Calculated properties

CaV₂O₆ (calcium metavanadate) in C2/m, #12, (001) biaxial strain, ε = -3% by HSE06 → calculated min. direct gap 4.600 eV
MgZnGe2As4 in I-4 by HSE06 → calculated min. direct gap 1.174 eV, hole effective mass (harmonic mean over directions) 0.163 m_0
Pt₂SnS₄Se₂ in P3m1, #156, under uniaxial strain of +3% in the [1-100] direction by DD-PBE0 → calculated min. direct gap 1.224 eV
CaB2HfO6 in R-3c, -1.2% biaxial strain in the (0001) plane by HSE06 → calculated min. direct gap 6.979 eV
SiGe in P-6m2, #187, (0001) biaxial strain, ε = -0.5% by PBE0-1/3 → calculated min. direct gap 2.410 eV
Pb₆SSe₅ in C2/m, #12, (100) biaxial strain, ε = -1% by HSE06 → calculated min. direct gap 0.760 eV, E(ε) − E(0) 1.425 meV atom⁻¹, direction-averaged in-plane stress σ_ip (positive for tension) -0.794 GPa
Be₂MgN₂ in P-3m1, #164 by evGW@r²SCAN → calculated min. direct gap 7.723 eV
zincblende aluminum phosphide, under uniaxial strain of +1.2% in the [111] direction by HSE06 → calculated min. direct gap 4.033 eV [observed: unstrained AlP (zincblende, F-43m): smallest direct gap = 3.63 eV (4 K, optical)]
ZnMgCd₄Se₅Te in Cm, #8, -3% biaxial strain parallel to (001), zero out-of-plane strain by PBEsol → calculated min. direct gap 0.734 eV
Al₅GaP₃Sb₃ in Pmm2, #25 by mTASK → calculated min. direct gap 1.071 eV
PbGe₂Te₃ in Cm, #8, (001) biaxial strain, ε = +2% by PBEsol → calculated min. direct gap 0.623 eV
rutile SnO2 in P42/mnm, -1% uniaxial strain along [001] by DD-RSH-CAM → calculated min. direct gap 4.082 eV [observed: unstrained SnO2 (P42/mnm): band gap = 3.6 eV (300 K, optical)]
Al₄InPAs₄ in R3m, #160, (0001) biaxial strain, ε = +1% by mBEEF → calculated min. direct gap 1.611 eV
MgGa2SiN4 in I-42m, at 3 GPa by DD-r²SCANH → calculated min. direct gap 5.253 eV
BiTaLi₂O₆ in R3, #146, (0001) biaxial strain, ε = +0.5% by M06-HF → calculated min. direct gap 9.596 eV
Sn2As2Te5 in P-3m1, +2% biaxial strain in the (0001) plane by HSE06 → calculated min. direct gap 0.288 eV